With DFT-HSE06, we obtain for Sc4CoRu3C8 [I-42m] (at a pressure of 6 GPa) a volume per atom of 10.8 Å^3/atom.
Calculations on MgZn4O5 [Immm] with DFT-PBEsol yield a volume per atom of 9.6 Å^3/atom.
With SCAN+rVV10, we obtain for LiNbS3 [R-3] a volume per atom of 19.4 Å^3/atom.
Calculations on Mg3HgZnS5 [R3m] (+0.5% biaxial strain in the (11-20) plane) with DFT-PBEsol yield a volume per atom of 22.5 Å^3/atom.
Calculations on B2 nickel monoaluminide with EAM (force field) yield a volume per atom of 11.4 Å^3/atom. Experimentally, it has a volume of 11.96 Å³/atom (diffraction).
With N12, we obtain for stannite-type CZGS (+3% uniaxial strain parallel to [001]) a volume per atom of 18.4 Å^3/atom.
With AM05, we obtain for rock-salt InP [Fm-3m] a volume per atom of 20.7 Å^3/atom. In experiments on InP (F-43m), the volume is 25.03 Å³/atom (diffraction).
With DFT-r2SCAN, we obtain for Na2AlBO4 [I-4] a volume per atom of 10.3 Å^3/atom.
Calculations on Rh5Co [P4/mmm] (-3% uniaxial strain parallel to [001]) with DFT-PBEsol yield a volume per atom of 12.9 Å^3/atom.
Calculations on Ag4HgGe2Te7 [Cc] with DFT-PBEsol yield a volume per atom of 30.7 Å^3/atom.
With rev-vdW-DF2, we obtain for GaAlAs2 [P63mc] a volume per atom of 22.5 Å^3/atom.
Calculations on BaAg2IrF8 [P2/m] with DFT-PBEsol yield a volume per atom of 15.2 Å^3/atom.
Calculations on Hf4TeS [Pmma] with DFT-PBEsol yield a volume per atom of 20.9 Å^3/atom.
Calculations on LaLi5 [F-43m] with DFT-HSE06 yield a volume per atom of 23.3 Å^3/atom.
Calculations on Zr2IrNi3 [R-3m] with DFT-r2SCAN yield a volume per atom of 14.5 Å^3/atom.
Calculations on In3Al2N2As3 [Imm2] with DFT-PBEsol yield a volume per atom of 20.2 Å^3/atom.
With PET-OMat-S (machine-learned potential), we obtain for Al4NSb3 [Amm2] (at a pressure of 4 GPa) a volume per atom of 21.4 Å^3/atom.
Calculations on Ti3NbMo4 [P4/mmm] with DFT-r2SCAN yield a volume per atom of 16.0 Å^3/atom.
With DFT-PBEsol, we obtain for MnCu3Fe6Al6 [C2] (biaxially strained by +0.5% in the (010) plane) a volume per atom of 11.6 Å^3/atom.
Calculations on CsKMoOF5 [Imm2] (biaxially strained by -2% in the (010) plane) with SevenNet-l3i5 (machine-learned potential) yield a volume per atom of 20.9 Å^3/atom.
Calculations on epsilon-dititanium nitride (biaxially strained by +2.4% in the (110) plane) with GFN1-xTB (tight binding) yield a volume per atom of 12.5 Å^3/atom. As measured, unstrained Ti2N (P42/mnm) has a volume of 12.37 Å³/atom (diffraction).
Calculations on In4GaB2Sb7 [Imm2] with DFT-r2SCAN yield a volume per atom of 28.7 Å^3/atom.
Calculations on Lu3Ru2Al [P4/mmm] (biaxially strained by -1.2% in the (001) plane) with PET-OMAD-S (machine-learned potential) yield a volume per atom of 18.8 Å^3/atom.
Calculations on Fe4PtPd [F-43m] (+1% uniaxial strain along [001]) with EAM (force field) yield a volume per atom of 12.6 Å^3/atom.